CsRb$_3$H$_4$Se$_4$ (P1), -2% uniaxial strain along [100] by GGA-PBEsol (remark: without LO-TO splitting) → ω$_{max}$(Γ) 2280 cm^-1
Hg$_2$SeTe (R3m), +4.5% biaxial strain in the (11-20) plane, other dimensions held by Stillinger-Weber (force field) (remark: without LO-TO splitting) → ω$_{max}$(Γ) 190 cm^-1
FeZn (Pm$\bar{3}$m) by SevenNet-0 (machine-learned potential) (remark: without LO-TO splitting) → ω$_{max}$(Γ) 194 cm^-1
Mg$_2$Pd$_2$Al (Immm) by GGA-PBEsol (remark: without LO-TO splitting) → ω$_{max}$(Γ) 375 cm^-1
TiWB (Cmcm) by PET-MAD-S 1.6 (machine-learned potential) (remark: without LO-TO splitting) → ω$_{max}$(Γ) 661 cm^-1
Ag$_2$ZnPbS$_4$ (I$\bar{4}$2m), at 3 GPa by GGA-PBEsol (remark: without LO-TO splitting) → ω$_{max}$(Γ) 317 cm^-1
Lu$_2$CuO$_4$ (Cmce) by GGA-PBEsol (remark: without LO-TO splitting) → ω$_{max}$(Γ) 696 cm^-1
ErVO4 (I41/a) by MACE-MPA-0 (machine-learned potential) (remark: without LO-TO splitting) → ω$_{max}$(Γ) 799 cm^-1 [observed: ErVO4 (I41/amd): highest zone-centre phonon 890 cm⁻¹ (Raman)]
AgCu$_2$Sn$_2$ (P$\bar{6}$m2) by PET-OMat-S (machine-learned potential) (remark: without LO-TO splitting) → ω$_{max}$(Γ) 192 cm^-1
Si6CSn2Ge3 (C2), +1.6% biaxial strain in the (001) plane by r²SCAN (remark: without LO-TO splitting) → ω$_{max}$(Γ) 609 cm^-1
TaW$_2$S$_4$ (C2/m) by HSE (remark: without LO-TO splitting) → ω$_{max}$(Γ) 420 cm^-1
CuSn$_2$GaO$_4$ (C2/m), +1% uniaxial strain along [001] by r²SCAN (remark: without LO-TO splitting) → ω$_{max}$(Γ) 651 cm^-1
Al$_5$P$_3$Sb$_2$ (I$\bar{4}$m2) by r²SCAN (remark: without LO-TO splitting) → ω$_{max}$(Γ) 430 cm^-1
Ni$_2$AuAg$_3$ (P4/mmm) by HSE (remark: doubtful; without LO-TO splitting) → ω$_{max}$(Γ) 192 cm^-1
MgS (F-43m) by HSE (remark: without LO-TO splitting) → ω$_{max}$(Γ) 334 cm^-1 [observed: MgS (Fm-3m): highest zone-centre phonon 240 cm⁻¹ (infrared spectroscopy)]
MnNi$_2$ (Fd$\bar{3}$m) by GGA-PBEsol (remark: not the ground state; without LO-TO splitting) → ω$_{max}$(Γ) 436 cm^-1